{"compound": "tetragonal AlVW2O10", "space_group": "P-4", "method": "r2SCAN", "bulk modulus [GPa]": 39}
{"compound": "monoclinic Rb4Sr2ZrNbO7N", "space_group": "Pc", "method": "r2SCAN+rVV10", "bulk modulus [GPa]": 72}
{"compound": "monoclinic Mg2As2O7", "space_group": "C2", "method": "r2SCAN", "bulk modulus [GPa]": 117}
{"compound": "KLa3B24", "space_group": "Im-3m", "method": "r2SCAN", "bulk modulus [GPa]": 170}
{"compound": "tetragonal Mg2Ir5AlB2", "space_group": "P4/mbm", "method": "r2SCAN", "bulk modulus [GPa]": 234}
{"compound": "Ta3Ni11Te2", "space_group": "I4/mmm", "method": "r2SCAN", "bulk modulus [GPa]": 70}
{"compound": "rhombohedral KThPt4", "space_group": "R32", "method": "r2SCAN", "bulk modulus [GPa]": 78}
{"compound": "Hf2N2Po", "space_group": "P-4m2", "method": "r2SCAN", "bulk modulus [GPa]": 115}
{"compound": "monoclinic Sc5Zr2WN8", "space_group": "C2/m", "method": "r2SCAN", "bulk modulus [GPa]": 245}
{"compound": "Gd8AuGa7O24", "space_group": "P-1", "method": "r2SCAN", "bulk modulus [GPa]": 180}
{"compound": "tetragonal ScTiAsP", "space_group": "P4/nmm", "method": "r2SCAN+rVV10", "bulk modulus [GPa]": 116}
{"compound": "orthorhombic In2S3", "space_group": "Cmc21", "method": "r2SCAN+rVV10", "bulk modulus [GPa]": 40, "experimental value": "In2S3 (I41/amd): bulk modulus 57 GPa (powder, 300 K, synchrotron X-ray diffraction in a diamond anvil cell)"}
{"compound": "rhombohedral Bi4PtTe3", "space_group": "R-3m", "method": "r2SCAN+D4", "bulk modulus [GPa]": 36}
{"compound": "tetragonal Rb2HfSI4", "space_group": "P4/mmm", "method": "r2SCAN+rVV10", "bulk modulus [GPa]": 18}
{"compound": "tetragonal SrZr2RuSb", "space_group": "P4/nmm", "method": "r2SCAN", "bulk modulus [GPa]": 72}
{"compound": "CuAlSnGeN4", "space_group": "I-4", "method": "r2SCAN", "bulk modulus [GPa]": 181}
{"compound": "triclinic Co2Ni13", "space_group": "P-1", "method": "r2SCAN", "bulk modulus [GPa]": 220}
{"compound": "Sc2GaAlTe6", "space_group": "Cm", "method": "r2SCAN", "bulk modulus [GPa]": 44}
{"compound": "orthorhombic Be2AlSbTe2", "space_group": "Imm2", "method": "r2SCAN+rVV10", "bulk modulus [GPa]": 58}
{"compound": "cubic AcP", "space_group": "Fm-3m", "method": "r2SCAN", "bulk modulus [GPa]": 70}
{"compound": "MgSnS2", "space_group": "Pnma", "method": "r2SCAN", "bulk modulus [GPa]": 30}
{"compound": "Ba15GdMnSc15O40", "space_group": "P1", "method": "r2SCAN", "bulk modulus [GPa]": 107}
{"compound": "orthorhombic AcPd2Pb", "space_group": "Pmma", "method": "r2SCAN", "bulk modulus [GPa]": 71}
{"compound": "tetragonal CaCe3Co4Si4", "space_group": "P4mm", "method": "r2SCAN", "bulk modulus [GPa]": 65}
{"compound": "orthorhombic RbScO2", "space_group": "P212121", "method": "r2SCAN", "bulk modulus [GPa]": 46}
{"compound": "tetragonal CaNiRuB2", "space_group": "I-4m2", "method": "r2SCAN", "bulk modulus [GPa]": 98}
{"compound": "BaCaH4", "space_group": "P21/c", "method": "r2SCAN", "bulk modulus [GPa]": 32}
{"compound": "tetragonal Hf5Ru3", "space_group": "P4/mmm", "method": "r2SCAN", "bulk modulus [GPa]": 171}
{"compound": "triclinic MnSc14HfO24", "space_group": "P-1", "method": "r2SCAN", "bulk modulus [GPa]": 179}
{"compound": "tetragonal LiBiMgO4", "space_group": "P4122", "method": "r2SCAN+rVV10", "bulk modulus [GPa]": 102}
{"compound": "monoclinic Li17GdTa18CO35", "space_group": "Cm", "method": "r2SCAN", "bulk modulus [GPa]": 176}
{"compound": "tetragonal Hf26Nb2Mo4C19N13", "space_group": "P4/mmm", "method": "r2SCAN", "bulk modulus [GPa]": 263}